Computed values

- Rh2PdZn3 [P4/mmm], neutral zinc vacancy (8-fold site), 24-atom simulation cell, with respect to the elemental phases: DFT (PBEsol) formation energy 3.1 eV
- Ga4Se3S [C2/m]: MACE-MPA-0+D3(BJ) (machine-learned potential) (remark: without LO-TO splitting) highest zone-center phonon 311 cm⁻¹; vs expt.: Ga4Se3S (alloy, P-6m2): highest zone-centre phonon = 324.9 cm⁻¹ (300 K, Raman scattering)
- VPdS2 [P-6m2], neutral sulfur vacancy, 36-atom simulation cell, with respect to the elemental phases: r2SCAN+rVV10 formation energy 3.4 eV
- KCrC4H4O10 [C2/m], neutral oxygen vacancy (site 2 of 3), 40-atom simulation cell, with respect to the elemental phases: HSE06 hybrid DFT formation energy 4.4 eV
- SnGe5Si8 [Cm], neutral germanium vacancy (next to 3 Si and 1 Sn), 42-atom supercell: r2SCAN meta-GGA calculated gap between filled and empty levels 0.000 eV
- CsAgSe4 [P212121], (100) surface, 8.6 Å film: HSE06 hybrid DFT ionization energy 4.7 eV
- Sc2IrNi2Pt [C2/m]: DFT-LDA volume 14 Å³ per atom
- Ti2VSi6 [C222]: DFT (PBEsol) (remark: without LO-TO splitting) highest zone-center phonon 422 cm⁻¹